DFT results

Task: estimate the HSE result for V substituting for Ti in Hf5TiN6 (P-6m2) (1 in 4).
Answer: density of states within about 0.4 eV of the Fermi energy 0.207 states/eV per atom

Q: What does GGA-PBEsol give for the (100) surface plane of monoclinic CrFe2Pd8 (C2/m) (13.2 Å film) (remark: not the ground state)?
A: The E_surf is 2.12 J m-2.

Task: estimate the HSE12s result for a (001) film of CaCo4Sn6 (about 9 Å thick (on the ordered crystal's own axes), with Pb for the outermost Sn).
Answer: calculated band gap 0.00 eV

Q: What does HSE give for the (100) surface plane of tetragonal HfNb2N (P4/nmm) (9.7 Å film) (remark: doubtful: it includes the strain energy of another functional's geometry)?
A: The E_surf is 2.41 J m-2.

Task: estimate the r²SCAN result for orthorhombic K7NbAs4 (Pmn2_1).
Answer: lattice parameter a 10.24 angstrom, lattice parameter b 9.163 angstrom and unit-cell edge length c 8.319 angstrom
In experiments on K7NbAs4 (Pmn21), a = 10.192, b = 9.162, c = 8.306 Å (diffraction, on the paper's own axes).

Task: estimate the HSE result for a neutral selenium-on-palladium antisite defect (12-fold site) in tetragonal Pd5SnSe (P4/mmm) (28-atom cell).
Answer: density of states within about 0.4 eV of the Fermi energy 0.407 states/eV per atom

Q: What does r²SCAN give for a neutral germanium-on-silicon antisite defect in tetragonal GeSiO4 (P-42_1m) (24-atom cell)?
A: The mean outward relaxation of the nearest neighbours around the defect is 0.066 angstrom and the max. displacement of host atoms is 0.083 angstrom.

Q: What does r²SCAN give for a neutral Ge interstitial in Ca5Ge3 (I4/mcm) (32-atom cell)?
A: The max. displacement of host atoms is 0.817 angstrom.